According to r2SCAN, monoclinic MnNiV2O7 (C2) (-3% uniaxial strain along [001]) (remark: not the ground state) has a magnetic moment of 0.6 μB/atom.
According to r2SCAN, orthorhombic chromium ditelluride (Pnnm) (+1% biaxial strain in the (001) plane, other dimensions held) (remark: not the ground state) has a magnetic moment of 0.0 μB/atom. Experiment gives unstrained CrTe2 (P-3m1) a saturation moment per atom of 0.5667 μB.
According to PBEsol, cubic LaFe3O4 (Pm-3n) (on the lattice of LaAg3O4) has a magnetic moment of 1.4 μB/atom.
At the PBEsol level, Pd4Ni (R-3m) (spins alternating (11-20) planes) shows a magnetic moment of 0.0 μB/atom.